Simulation summary

Mg4ZnSe5 (P3m1) by DFT-HSE06 -> calculated least direct gap 2.96 eV
Pt5CdAs (P4/mmm) by DFT-r2SCAN -> shear modulus 64 GPa, Young's modulus 173 GPa
wolframite-type ScNbO4 (P2/c) by DFT-HSE06 -> calculated band gap 5.20 eV [measured: band gap = 4.8 eV (monoclinic wolframite-type, powder, UV-vis diffuse reflectance)]
SnZr2C MAX phase (P63/mmc), (0001)-oriented surface by r²SCAN+rVV10 -> work function 4.99 eV
AlAu2BO4 (I-4), (101)-oriented surface by DFT-r2SCAN (remark: perhaps lowered by a distortion) -> surface energy 0.25 J/m2
Ca9Ba17NaO27 (Cm) by PBE0 (remark: the magnetic order is undecided) -> largest atomic moment 0.32 μB, magnetisation 0.01 T
Sn2CuSb3 (Cc) by r²SCAN+rVV10 -> surface energy of the lowest termination of the easiest face 0.52 J/m²
ScBa2AsO6 (Fm-3m), elements: metals by DFT-PBEsol -> energy of the cheapest swap of two unlike atoms 2.23 eV
HeLu2Hf2O7 (Fd-3m) by DFT-r2SCAN -> volume 11.8 Å³/atom
Ti36H (P-3m1), NM calculation by r²SCAN+rVV10 -> calculated band gap 0.00 eV
MoTi7N8 (Fm-3m) by DFT-r2SCAN -> formation energy -1.74 eV/atom
Zn5TeSe4 (I-4m2) by DFT-r2SCAN -> shear modulus 29 GPa, Young's modulus 75 GPa
RbNbO3 (P-1) by DFT-HSE06 -> calculated band gap 5.07 eV
RhBiSe (P213) by DFT-HSE06 -> calculated band gap 0.71 eV
Ni9Hf2Mg (R-3m) by DFT-r2SCAN -> bulk modulus 178 GPa
CsCl-type RhIn (Pm-3m) by DFT-r2SCAN -> formation energy -0.51 eV/atom